DFT results

When Rb$_{2}$PtTe$_{2}$ (Immm, orthorhombic) is calculated with r2SCAN+rVV10, the net moment is 0.00 μB per atom.
When Li2HgCl4 (I-4) is calculated with r2SCAN+rVV10, the net moment is 0.00 μB per atom.
We ran DFT (r2SCAN) on SrCrO$_{2}$ (I$\bar{4}$2d, tetragonal) and found that its net moment is 0.00 μB per atom.
We ran DFT (r2SCAN) on K$_{2}$S$_{2}$O$_{6}$ (P321, trigonal) and found that its density is 2.28 g/cm³, its energy above competing phases is 27 meV/atom and its cohesive energy is 4.24 eV/atom. In the lab, it shows a density of 2.278 g/cm³ (trigonal).
We ran r2SCAN+D3 on La$_{2}$GaI$_{2}$ (R$\bar{3}$m, rhombohedral) and found that its volume is 37.0 Å³ per atom.
We ran DFT (r2SCAN) on SrAuBi (P6$_{3}$/mmc, hexagonal) and found that its volume is 30.0 Å³ per atom. Experiment gives SrAuBi (P63/mmc) a volume of 28.80 Å³/atom (diffraction).
We ran hybrid DFT (HSE06) on half-Heusler TiPtSn and found that its calculated least direct gap is 2.21 eV.
When ordered Hg$_{0.5}$Cd$_{0.5}$Te (P2$_{1}$2$_{1}$2$_{1}$, orthorhombic) is calculated with r2SCAN+rVV10, the volume is 33.5 Å³ per atom.
When LiCaBO$_{3}$ (P$\bar{1}$, triclinic) is calculated with hybrid DFT (HSE06), the calculated least direct gap is 6.59 eV.
When orthorhombic LaScO$_{3}$ is calculated with the RPA on formation and cohesion (on PBEsol's orbitals), the formation energy by the RPA is -3.76 eV per atom.
When Cl$_{4}$O$_{3}$ (P$\bar{1}$, triclinic) is calculated with DFT (r2SCAN), the net moment is 0.00 μB per atom.
When Be$_{4}$ReN$_{5}$ (Cc, monoclinic) is calculated with DFT (r2SCAN), the electronic permittivity by r2SCAN is 6.51.
When ReCl$_{4}$ (P2/m, monoclinic) is calculated with r2SCAN+rVV10, the largest atomic moment is 1.59 μB, the magnetisation is 0.00 T and the lead of parallel spins over the best other order is -47.9 meV per magnetic atom.
When BaTeBr$_{6}$ (R$\bar{3}$, rhombohedral) is calculated with hybrid DFT (HSE06), the calculated band gap is 2.36 eV.
We ran r2SCAN+rVV10 on KNaTeO3·3H2O (P31c, trigonal) and found that its volume is 10.5 Å³ per atom. Experimentally, it has a volume of 11.12 Å³/atom (diffraction).
We ran DFT (r2SCAN) on NpPuB$_{8}$ (Cmmm, orthorhombic) and found that its density is 9.18 g/cm³, its energy above competing phases is 1 meV/atom, its cohesive energy is 6.31 eV/atom and its states at Fermi level is 0.47 per eV per atom.